compound  space group  case  method  remark  result  measured
rhombohedral ordered Sn0.2Ge0.8  R3m  -  PBEsol  -  atomic volume 25.2 Å³ per atom  -
TiMo3Ru4  P-6m2  -  HISS  -  atomic volume 14.2 Å³ per atom  -
cubic Zn3BeTe4  P-43m  +1.5% equibiaxial strain in (111), other strain components zero  PBEsol+D3(BJ)  without LO-TO splitting  highest-frequency Γ mode without LO–TO splitting 438 cm⁻¹  -
tetragonal AuCs3Br2  I4/mmm  at the lattice parameters of Cs3AuI2  r²SCAN  -  calculated minimum direct band gap 3.221 eV  -
Ti2Si  I4/mcm  -  PET-OMat-S (machine-learned potential)  -  atomic volume 15.6 Å³ per atom  -
monoclinic VTa2ZrSi2  Cm  -  HSE06  doubtful: it includes the strain energy of another functional's geometry  formation enthalpy -0.58 eV per atom  -
tetragonal CuMoTi2  P4/mmm  -  HSE06  -  atomic volume 15.2 Å³ per atom  -
tetragonal MnCoCaGe2  I-4m2  biaxial ε_∥ = +1%, (001) plane  PBEsol  -  unit-cell parameter a 3.966 angstrom; unit-cell edge length c 10.40 angstrom; density ρ 6.077 g/cm³; nearest-neighbor distance averaged over all atoms 2.511 angstrom; minimum first-shell coordination distance d_min of Co 2.365 angstrom; distance from Co to its farthest first-shell neighbor 2.365 angstrom  -
Zr3MoRu2  P4/mmm  -  PET-OMAD-S (machine-learned potential)  -  shear modulus (VRH average) 58.86 GPa; E_Hill 158.0 GPa; C11 292.1 GPa; C12 112.8 GPa; C13 101.4 GPa; C33 289.6 GPa  -
rhombohedral Ti3PtTa2  R-3m  -  PET-OMat-S (machine-learned potential)  -  formation enthalpy -0.30 eV per atom  -
hexagonal Zn2Mo2C  P63/mmc  -  PBEsol  without LO-TO splitting  highest-frequency Γ mode without LO–TO splitting 654 cm⁻¹  -
rhombohedral Hf3Si3N8  R-3m  -  PBEsol  -  formation enthalpy -1.15 eV per atom  -
tetragonal PdNa2H4  I4/mmm  -  r²SCAN  -  formation enthalpy -0.32 eV per atom  -
tetragonal TiAg2CdS4  I-4  -  r²SCAN  -  formation enthalpy -0.81 eV per atom  -
trigonal Al2Cd2S2Se3  P-3m1  at the lattice parameters of Mg2Al2S2Se3  HSE06+D3  without LO-TO splitting  highest-frequency Γ mode without LO–TO splitting 592 cm⁻¹  -
CsKO2  C2/c  -  LDA  doubtful: it includes the strain energy of another functional's geometry  formation enthalpy -1.34 eV per atom  -
trigonal Cu3Hg2Zn  P-3m1  -  r²SCAN  -  electronic density of states near the Fermi level (within about 0.2 eV) 0.228 states/eV per atom  -
zinc-blende Si0.5Ge0.5  F-43m  +2.25% uniaxial strain parallel to [110]  Tersoff (force field)  without LO-TO splitting  highest-frequency Γ mode without LO–TO splitting 444 cm⁻¹  Si0.5Ge0.5 (diamond-type random alloy, Fd-3m): highest zone-centre phonon 490 cm⁻¹ (film, 300 K, Raman scattering)
Ca2BiBr  R-3m  -  PET-MAD-S 1.6 (machine-learned potential)  -  shear modulus (VRH average) 15.89 GPa; E_Hill 40.09 GPa; C11 51.53 GPa; C12 22.07 GPa; C13 15.15 GPa; C33 45.98 GPa  -
CrF6  R-3  at 2 GPa  r2SCAN+rVV10  doubtful  calculated bandgap energy 2.07 eV  -
tetragonal Al6Pt4RhCu  I4/mmm  -  PBEsol  -  B_0 160 GPa  -
rhombohedral In2Sc2C  R-3m  -  rVV10  doubtful: it includes the strain energy of another functional's geometry  formation enthalpy -0.45 eV per atom  -
WC-type ZrSe  -  -  PBEsol+SOC  -  electronic density of states near the Fermi level (within about 0.2 eV) 0.111 states/eV per atom  -
WSCl4  P-1  at 2 GPa  r2SCAN+D3(BJ)  -  unit-cell parameter a 5.840 angstrom; unit-cell parameter b 6.638 angstrom; unit-cell edge length c 7.919 angstrom; density ρ 4.284 g/cm³; nearest-neighbor distance averaged over all atoms 2.226 angstrom; minimum first-shell coordination distance d_min of S 2.080 angstrom  WSCl4 (P-1): a = 6.092 Å (single crystal, single-crystal X-ray diffraction, on the paper's own axes); WSCl4 (P-1) at ambient pressure: density 3.76 g/cm³ (single crystal, X-ray density, X-ray diffraction)